(10-11) Nb4VSn2 surface (No. 166), d_slab = 8.0 Å by DFT (PBEsol) => DOS near E_F (about ±0.2 eV) 0.953 states/eV per atom, highest spin moment of any atom 0.000 Bohr magnetons
Cs2CoS2F (No. 164) by DFT (LDA) => computed widest DOS gap near the Fermi level E_F 0.718 eV, computed gap between the highest occupied and lowest unoccupied levels 0.718 eV
Mg3Y3Zn2Al (P-62m), (10-10) surface, 13.1 Å film by DFT (LDA) (remark: doubtful: it includes the strain energy of another functional's geometry) => surface energy 1.36 J/m^2
Fe4Ni, slab model of the (10-11) surface, approximately 8 Å thick, {733} in cubic notation, with manganese replacing the outermost iron by DFT (PBEsol) => average nearest-neighbour interatomic distance 2.382 Å, separation of the outermost nuclei along the surface normal 8.434 Å, nearest-neighbor distance between a substituted site and the rest of the film 2.446 Å
YSc2N3 (No. 129) by DFT (r2SCAN) => formation energy per atom -2.10 eV per atom
Ag3AuCu2Ga4 (Amm2) by DFT (PBEsol) (remark: doubtful: it relaxed to a cell whose proportions differ from the given one's by over 8%) => computed band gap 0.00 eV
Ti2Cr2C3N (R-3m), (11-20) surface, 7.3 Å film by DFT (r2SCAN) => DOS near E_F (about ±0.2 eV) 0.497 states/eV per atom
BPSe4 (No. 82), neutral Se(B) center, 30 atoms per supercell by mBJ (remark: doubtful) => computed widest DOS gap near the Fermi level E_F 0.441 eV
ordered Cd0.2Zn0.8O (No. 82), P(O) center (next to 1 Cd and 3 Zn), 1 out of 15 by SevenNet-0 (machine-learned potential) => substitutional energy 3.50 eV
K2CuIrH6 (P-3m1) by DFT (PBEsol) (remark: doubtful) => harmonic average of the effective mass of holes over crystal directions 1.783 m₀
SbAs3Te6 (No. 11) by HSE06+D3(BJ) => computed widest DOS gap near the Fermi level E_F 0.649 eV, computed gap between the highest occupied and lowest unoccupied levels 0.649 eV
TiNi5Cu2 (I4/mmm), (100) surface, 7.2 Å film by EAM (force field) => surface energy 1.71 J/m^2
(100) ordered AlP0.8Sb0.2 surface (No. 82), d_slab = 13.3 Å by HISS+SOC => IP 5.53 eV
(11-20) ordered In0.75Al0.25As0.5Sb0.5 surface (No. 156), d_slab = 4.4 Å by DFT (LDA) => IP 5.38 eV
MgMnGe (No. 129) by DFT (LDA) => DOS near E_F (about ±0.2 eV) 0.562 states/eV per atom, DOS spin polarization near E_F 4.96 %, highest spin moment of any atom 1.808 Bohr magnetons [measured: ordered moment = 3.3 μB (for Mn, give or take 0.1, if the moments lie in the basal plane, at 2 K, by neutron diffraction)]
La4RhGa3 (No. 25), neutral V(La) center (next to 5 Ga and 2 Rh), 32 atoms per supercell by r2SCAN+SOC => DOS near E_F (about ±0.4 eV) 0.869 states/eV per atom